Simulation summary

When ZnGa₆SiN₈ (P4̄2m) is calculated with AM05, the electron effective mass is 0.19 electron masses.

When the Au-In compound AuIn (P4/mmm) is calculated with PET-OMat-S (machine-learned potential), the volume is 21.4 Å³ per atom.

We ran r2SCAN+rVV10 on TaMoS2Te2 (P3m1) (at 1 GPa) and found that its density of states within about 0.2 eV of the Fermi level is 0.571 states/eV per atom.

In experiments on PbTiO3 (P4mm), the volume is 12.63 Å³/atom (diffraction). When cubic PbTiO₃ is calculated with GGA-PBE, the volume is 12.6 Å³ per atom.